Calculated properties

With GW (G0W0 from r2SCAN), we obtain for MoO₃-II [P2₁/m] a calculated band gap of 3.7 eV. In the lab, MoO3 (Pnma) shows a band gap of 2.8 eV (powder, diffuse reflectance).

Calculations on MnPtTeO₆ [P3̄1c] with HSE06 yield a calculated band gap of 3.5 eV.

Calculations on BaCuF₅ [Immm] with HSE06 yield a calculated band gap of 2.5 eV.

Calculations on TiGeSe₆ [C2/m] with HSE06 yield a calculated band gap of 0.9 eV.